First-principles data

Task: estimate the PBEsol result for Ge2HfO4 (space group P42/mbc).
Answer: lowest zone-center optical phonon frequency (negative if imaginary) 56.54 cm⁻¹, mean clamped-ion dielectric constant 4.986, n_avg (long-wavelength limit, mean over directions) 2.233 and birefringence Δn (n_e − n_o) 0.092

Task: estimate the TASK result for Pb5SrTe6 (space group C2/m) (pressure: 4.5 GPa).
Answer: calculated E_g^dir 1.861 eV

Task: estimate the PBEsol result for Al4InSb3As2 (space group R3m) (using the GaAl4Sb3As2 cell parameters).
Answer: calculated E_g^dir 0.562 eV

Q: What does TM give for PdSi2 (space group Pnnm)?
A: The density of states within about 0.2 eV of the Fermi energy is 0.311 states/eV per atom.

Q: What does PBEsol give for Sn2Pb3Se4Te (space group R3m) ([0001]–[1-100] shear strain: +4.5%)?
A: The lowest zone-center optical phonon frequency (negative if imaginary) is 21.11 cm⁻¹.

Q: What does PBEsol give for PtVSi (space group P63/mmc)?
A: The volume per atom is 13.5 Å3/atom.

Experimentally, CeO2 (Fm-3m) has a volume of 13.18 Å³/atom (298 K, diffraction).
Task: estimate the PBEsol+D4 result for ceria (CeO2).
Answer: volume per atom 13.0 Å3/atom

Task: estimate the evGW0@r2SCAN result for K3Na2Br5 (space group C2/m).
Answer: calculated energy gap 7.24 eV

Task: estimate the HISS result for AuAg2In (space group F222) (remark: doubtful: it relaxed to a cell whose proportions differ from the given one's by over 8%).
Answer: volume per atom 18.4 Å3/atom

Q: What does PBEsol+U give for Mn2LiNaCs2Te4 (space group C222) (remark: not the ground state)?
A: The directionally averaged hole effective mass (harmonic mean) is 0.601 m_0 and the largest atomic spin magnetic moment is 4.599 Bohr magnetons.

Task: estimate the r2SCAN+SOC result for Mo2WNbSi8 (space group Pmmm).
Answer: density of states within about 0.4 eV of the Fermi energy 0.211 states/eV per atom

Task: estimate the PET-OMAD-S (machine-learned potential) result for ZnSc3N (space group Pm-3m).
Answer: ΔE_f -1.08 eV per atom

Task: estimate the HSE06 result for PtIr2Zr (space group P4/mmm).
Answer: density of states within about 0.2 eV of the Fermi energy 0.307 states/eV per atom, mean carrier speed at the Fermi energy 7.610 10⁵ m/s, modulus of rigidity (Hill average) 179.2 GPa, Young's modulus (Voigt–Reuss–Hill average) 445.0 GPa, C11 479.5 GPa and C12 175.7 GPa

Q: What does r²SCAN give for VMgO2 (space group C2/m)?
A: The volume per atom is 9.6 Å3/atom.

Q: What does LDA give for VSnS3Se (space group P3m1)?
A: The magnetic moment per atom is 0.17 μB/atom.

Task: estimate the HSE06 result for BiTeF (space group P63mc).
Answer: volume per atom 28.8 Å3/atom